Computed values

Calculations on γ-TiCu (at p = 12 GPa) with DFT-PBEsol yield an average volume per atom of 12.9 A^3/atom. Experimentally, TiCu (P4/nmm) at ambient pressure has a volume of 14.22 Å³/atom (diffraction).
With DFT-HSE06, we obtain for HfZr3O8 in Immm a theoretical direct gap E_g,dir of 5.240 eV.